First-principles data

Formula  Space group  System  Theory  Calculated energy band gap [eV]  lab value
CuRb<sub>3</sub>O<sub>2</sub>  R-3c  -  HSEsol  2.91  -
AgLaOSe  I4<sub>1</sub>md  at p = 2 GPa  BLYP  0.70  -
Ga (gallium)  Cmce  -3.6% biaxial (001) strain at constant perpendicular cell length  RPBE  0.00  unstrained Ga (Cmce): band gap = 0 eV (a metal, no gap)
alpha-ferrous sulphate  -  [100] axis strained uniaxially by +1.2%  HSE03  3.49  -